First-principles data

| crystal | space group | system | functional | result | experiment |
|---|---|---|---|---|---|
| orthorhombic BaAuAlSi$_2$ | Imm2, no. 44 | - | r²SCAN | atomic volume 21.2 Å^3/atom | - |
| K2AuO | Pnnm | - | HSE06 | theoretical smallest direct gap 2.64 eV | - |
| orthorhombic CeOF$_2$ | P2$_1$2$_1$2$_1$, no. 19 | - | r²SCAN | total magnetic moment per atom 0.00 μB/atom | - |
| monoclinic manganese dioxide | P2/m, no. 10 | - | r²SCAN+U | E$_{form}$ -1.80 eV atom⁻¹ | MnO2 (P42/mnm): formation enthalpy = -520 kJ/mol (298 K, Kubaschewski thermochemical tables) |
| Na3Zr2Sn2N5 | R3m | - | HSE06 | theoretical energy gap 1.64 eV | - |
| cubic Mn$_2$Ge$_3$O$_8$ | P4$_3$32, no. 212 | - | r²SCAN+U+rVV10 | atomic volume 11.2 Å^3/atom | - |
| orthorhombic AcFeO$_3$ | Imma, no. 74 | - | HSE06 | atomic volume 12.6 Å^3/atom | - |
| orthorhombic Sc$_5$NiSi$_4$ | Cmcm, no. 63 | - | r²SCAN | atomic volume 18.0 Å^3/atom | - |
| orthorhombic SmMnB$_2$ | Pnma, no. 62 | no spin | r²SCAN | B$_0$ 169 GPa | - |
| hexagonal Zr$_3$V$_2$SiSb$_3$ | P6$_3$/mcm, no. 193 | - | a learned potential, which relaxed it where DFT didn't | MLIP-optimized volume 18.81 Å^3/atom; formation energy after relaxation with a machine-learned potential only -0.581 eV atom⁻¹; energy above hull after MLIP-only relaxation 164 meV atom⁻¹ | - |
| rhombohedral lead nickelate | R$\bar{3}$, no. 148 | - | r²SCAN+U | theoretical density 8.68 g/cm^3; energy above the lowest-energy combination of other phases 44 meV atom⁻¹ | - |
| AgSnF8 | C2 | - | r²SCAN | E$_{form}$ -1.72 eV atom⁻¹ | - |
| cubic Tl$_2$PdCl$_6$ | Fm$\bar{3}$m, no. 225 | - | GGA-PBE | theoretical density 4.77 g/cm^3; energy above the lowest-energy combination of other phases -20 meV atom⁻¹; cohesive energy 2.58 eV atom⁻¹ | - |
| orthorhombic LiLa$_2$NiO$_5$ | Cmcm, no. 63 | - | r²SCAN | atomic volume 12.2 Å^3/atom | - |
| orthorhombic Ba$_2$RhNbO$_6$ | Cmcm, no. 63 | - | r²SCAN | atomic volume 13.4 Å^3/atom | - |
| orthorhombic LiBe$_2$H$_5$ | C222$_1$, no. 20 | - | GGA-PBE | E$_{form}$ -0.14 eV atom⁻¹ | - |